Calculated properties

formula & symmetry & system & theory & volume [A^3/atom] & measured \\
\hline
PdPTe & Cm & - & LDA & 19.2 & - \\
ruthenium tungsten nitride (RuWN2) & R-3m & - & GGA-PBEsol & 9.8 & - \\
Ir4SiGe3 & Pm & - & r²SCAN & 15.3 & - \\
Cu-Sc compound CuSc & Cmcm & - & AM05 & 16.9 & CuSc (Pm-3m): volume 17.26 Å³/atom (diffraction) \\
indium niobium sulfide (InNbS4) & P-6m2 & - & PBE+D3(BJ) & 20.0 & - \\
Ge4Si5C3 & P3m1 & at p = 2 GPa & r2SCAN+D3(BJ) & 16.5 & - \\
indium aluminum phosphide (InAlP2) & P-4m2 & biaxially strained by -1% in the (001) plane & PW91 & 23.1 & - \\
TiTaRu2 & P4/mmm & -1% uniaxial strain along [001] & GGA-PBE & 15.2 & - \\
Ta-Nb-W compound Ta2NbW3 & Cmmm & biaxially strained by +1% in the (001) plane & PET-OMAD-S (machine-learned potential) & 16.7 & - \\
RbYS2 & R-3m & -1% biaxial strain in the (11-20) plane & GGA-PBEsol & 26.2 & unstrained RbYS2 (R-3m): volume 26.95 Å³/atom (302 K, diffraction) \\
In3GaAsSb3 & Pmm2 & uniaxial strain ε = +0.8% along [010] & PET-OMat-S (machine-learned potential) & 33.2 & - \\
OsFeNi6 & C2/m & +1.5% biaxial strain in the (001) plane & GGA-PBE & 11.6 & - \\